With r2SCAN+rVV10, we obtain for C3H6CrN2O6 (#11) (at 1 gigapascals) a cell volume per atom of 9.4 Å³/atom.
With DFT (PBEsol), we obtain for corundum-type vanadium sesquioxide (#167) (at 9 gigapascals) (remark: doubtful) a cell volume per atom of 9.1 Å³/atom. Measurements on V2O3 (R-3c) at ambient pressure find a volume of 9.91 Å³/atom (diffraction).